DFT (PBEsol) gives a freestanding sheet of BiSbS3 a calculated E_gap of 0.76 eV.

HSEsol gives Sc2O3 (R3m) a calculated E_gap of 4.55 eV. Experiment gives Sc2O3 (bixbyite, Ia-3) a band gap of 6.3 eV.

DFT-LDA gives LiGaMo2O8 (P-1) (-3.6% biaxial strain in the (010) plane, other dimensions held) a calculated E_gap of 3.13 eV.

PBEsol+U predicts that BaSrHfSnO6 (Pmmm, #47) has a calculated E_gap of 3.07 eV.

r2SCAN meta-GGA gives LiScF4 (R-3m, #166) a calculated E_gap of 6.58 eV.

DFT (PBEsol) predicts that ordered Ga0.2Al0.8As (Cm, #8) has a calculated E_gap of 1.34 eV.

TPSS gives Sc5GaN6 (P2/m) (on the lattice of Sc5InN6) a calculated E_gap of 0.38 eV.

HSE06@PBE predicts that alpha-NaOH (Cmcm, #63) has a calculated E_gap of 4.58 eV.

SCAN predicts that HfSiO4 (Cmmm, #65) (in the HfGeO4 lattice) has a calculated E_gap of 2.25 eV. Experiment gives unstrained HfSiO4 (amorphous) a band gap of 6.0 eV.

r2SCAN meta-GGA gives MnBi2Te4 (R-3m, #166) (uniaxial [11-20] strain of -4.5%) a calculated E_gap of 0.32 eV. When unstrained MnBi2Te4 (R-3m) is measured, the band gap is 0.17 eV (single crystal, 30 K, infrared interband onset).

DFT (PBEsol) predicts that Re2RuPtSi2 (Pmn21) has a calculated E_gap of 0.00 eV.

DFT-LDA predicts that IrInBi (F-43m) has a calculated E_gap of 0.00 eV.

HSE06@PBE predicts that orthorhombic SrSnO3 (Pnma, #62) has a calculated E_gap of 3.04 eV. Measurements on SrSnO3 (Pnma) find a band gap of 3.9 eV (powder, 295 K, UV-Vis-NIR reflectance).

DFT-LDA gives Zn2InAlO5 (P6_3/mmc, #194) (+2% (0001) biaxial strain) a calculated E_gap of 1.61 eV.

HSE06@PBE predicts that A-type Y2O3 has a calculated E_gap of 5.96 eV. Experiment gives Y2O3 (Ia-3) a band gap of 5.6 eV (approximate value).

HSE06 hybrid DFT predicts that Cd3PbSe4 (Amm2, #38) has a calculated E_gap of 0.68 eV.

rSCAN predicts that HfSnO4 (I41/a) has a calculated E_gap of 3.49 eV.

HSE06 hybrid DFT predicts that Ta5V5N12 (P321, #150) has a calculated E_gap of 0.00 eV.

GW (G0W0@PBE) gives ordered ScGa0.5Al0.5O3 (P-6m2, #187) a calculated E_gap of 5.36 eV.

DFT (PBE) predicts that BaTiTe3 (P63/mmc) has a calculated E_gap of 0.00 eV.

HSE06@PBE gives CaSrNF (R3m, #160) (+0.5% (0001) biaxial strain) a calculated E_gap of 2.92 eV.

DFT (PBE) predicts that TiTaVSi6 (P2, #3) (-2% (001) biaxial strain) has a calculated E_gap of 0.00 eV.

HSE06@PBE gives wurtzite MgSe (P63mc) a calculated E_gap of 3.58 eV. In the lab, MgSe (zincblende, F-43m) shows a band gap of 4.0 eV.

HSE06 hybrid DFT gives BaBrI (F-43m, #216) (at 8 gigapascals) a calculated E_gap of 5.04 eV. Experimentally, BaBrI (Pnma) at ambient pressure has a band gap of 5.58 eV (measured exciton peak).

GW (G0W0@PBE) predicts that ordered AlP0.5Sb0.5 (P3m1, #156) (ε = -3% along [11-20], all other strain components zero) has a calculated E_gap of 0.95 eV.

AM05 predicts that cubic SrZrO3 has a calculated E_gap of 3.30 eV.

HSE06@PBE gives Hg2CdTe3 (C2) (+2.4% biaxial strain in the (001) plane) a calculated E_gap of 1.24 eV.

GLLB-SC gives GaAl3N4 (Cm) a calculated E_gap of 5.44 eV. Experiment gives Al0.75Ga0.25N (alloy, wurtzite, P63mc) a band gap of 5.25 eV (film, 300 K, deep-UV photoluminescence).

HSE06@PBE gives Ga5AlN6 (P3m1, #156) (-3.6% (10-10) biaxial strain) a calculated E_gap of 3.46 eV.

PBE+D3(BJ) gives WSe3 (P4/ncc, #130) (-3% (001) biaxial strain) a calculated E_gap of 0.27 eV.

HSE06@PBE predicts that Ag2AlInTe4 (I-4) (+1.6% biaxial strain in the (001) plane) has a calculated E_gap of 1.34 eV.

HSE06@PBE gives wurtzite GaN (P63mc) (+3% biaxial strain in the (11-20) plane) a calculated E_gap of 2.60 eV. Experimentally, unstrained GaN (hexagonal, P63mc) has a band gap of 3.45 eV.